Simulation summary

* Ga<sub>3</sub>N<sub>2</sub>As [I-4m2, no. 119]: revPBE V/N 15.7 A^3/atom
* LiPt<sub>3</sub> [Pm-3m, no. 221]: r2SCAN V/N 14.3 A^3/atom
* ordered AlSe<sub>0.75</sub>S<sub>0.25</sub> [P3m1, no. 156]: rev-vdW-DF2 V/N 24.3 A^3/atom
* HfVSe<sub>4</sub> [Cmmm, no. 65], +2% uniaxial strain parallel to [100]: PET-OMat-S (machine-learned potential) V/N 24.0 A^3/atom
* Cs2Sn2Cl3I3 [P-4m2]: MACE-MPA-0 (machine-learned potential) V/N 42.8 A^3/atom
* NbMo₂ReS₈ [#44]: GFN1-xTB (tight binding) (remark: doubtful: it relaxed to a cell whose proportions differ from the given one's by over 8%) V/N 16.7 A^3/atom
* ordered Sn<sub>0.25</sub>Ge<sub>0.25</sub>Si<sub>0.5</sub>O<sub>2</sub> [Imm2, no. 44], +2% biaxial strain parallel to (001): rigid-ion Morse (force field) V/N 9.8 A^3/atom
* Ga<sub>2</sub>BAl<sub>3</sub>N<sub>6</sub> [P31m, no. 157], -2% biaxial strain parallel to (0001): PET-OMAD-S (machine-learned potential) V/N 9.6 A^3/atom
* rhombohedral WS<sub>2</sub>: GFN1-xTB (tight binding) V/N 16.9 A^3/atom [observed: volume 17.74 Å³/atom (diffraction)]
* LaYAl<sub>2</sub>O<sub>6</sub> [R32, no. 155], +1.2% uniaxial strain parallel to [11-20]: r2SCAN+D3(BJ) V/N 10.5 A^3/atom
* CdHgS2 [P-4m2], -1% uniaxial strain along [110]: Stillinger-Weber (force field) V/N 24.9 A^3/atom
* BaZrO<sub>3</sub> [I4/mcm, no. 140], -1% uniaxial strain parallel to [001]: SevenNet-0 (machine-learned potential) (remark: doubtful) V/N 15.3 A^3/atom [observed: unstrained BaZrO3 (Pm-3m): volume 14.73 Å³/atom (diffraction)]
* LuAuGe [P6<sub>3</sub>mc, no. 186], +1.5% uniaxial strain parallel to [11-20]: PBEsol+D3(BJ) V/N 18.8 A^3/atom [observed: unstrained LuAuGe (P63mc): volume 19.68 Å³/atom (diffraction)]
* ordered Hg<sub>0.5</sub>Zn<sub>0.5</sub>S<sub>0.75</sub>Se<sub>0.25</sub> [P3m1, no. 156]: Stillinger-Weber (force field) V/N 23.1 A^3/atom
* ordered Hf<sub>0.25</sub>Zr<sub>0.5</sub>Ti<sub>0.25</sub>Si [Pm, no. 6]: MACE-MPA-0 (machine-learned potential) V/N 16.8 A^3/atom
* WVS₄ [#187]: PBE+D3(BJ) V/N 16.9 A^3/atom
* InGa3Se4 [P3m1]: PBE+D3(BJ) V/N 25.6 A^3/atom
* InGa2AsSb2 [I-4m2], -0.5% uniaxial strain along [100]: SevenNet-l3i5+D3(BJ) (machine-learned potential) V/N 28.5 A^3/atom
* WHf<sub>3</sub>O<sub>8</sub> [Cmmm, no. 65]: PBE V/N 12.5 A^3/atom
* KLaRuO<sub>4</sub> [I4mm, no. 107], +4.5% biaxial strain parallel to (001): PBEsol V/N 14.1 A^3/atom
* full-Heusler TaFe<sub>2</sub>Al: LAK V/N 13.1 A^3/atom
* Mn<sub>2</sub>PtPd [P4/mmm, no. 123]: PET-OMat-S (machine-learned potential) (remark: not the ground state) V/N 15.2 A^3/atom
* MgGeO<sub>3</sub> [P4mm, no. 99], at a pressure of 1.5 GPa: PBE+D3(BJ) V/N 11.2 A^3/atom [observed: MgGeO3 (C2/c) at ambient pressure: volume 10.88 Å³/atom (293 K, diffraction)]
* B3Bi3N8 [P-6]: PET-OMAD-S (machine-learned potential) V/N 11.5 A^3/atom
* KMnSb [P4/nmm, no. 129]: r2SCAN V/N 29.6 A^3/atom [observed: volume 29.00 Å³/atom (diffraction)]
* SnO2 [P42/nmc]: r2SCAN+SOC V/N 11.4 A^3/atom [observed: SnO2 (P42/mnm): volume 11.92 Å³/atom (diffraction)]
* SnCSi2O8 [P3m1], at 1.5 GPa: PBEsol V/N 17.3 A^3/atom
* η2-AlCu, -1.2% biaxial strain parallel to (001): PET-OMat-S (machine-learned potential) V/N 13.8 A^3/atom [observed: unstrained AlCu (C2/m): volume 14.03 Å³/atom (diffraction)]
* AsSb [P4/mmm]: PET-OMat-S (machine-learned potential) V/N 25.7 A^3/atom [observed: AsSb (R-3m): volume 25.35 Å³/atom (diffraction)]
* MnCo<sub>2</sub>Pt<sub>3</sub>Ni<sub>2</sub> [P4mm, no. 99]: MACE-MPA-0 (machine-learned potential) V/N 13.1 A^3/atom
* Zr<sub>2</sub>CSi [R-3m, no. 166]: PBE V/N 16.3 A^3/atom
* CuAlTe<sub>2</sub> [R-3m, no. 166]: PET-MAD-S 1.6 (machine-learned potential) V/N 22.7 A^3/atom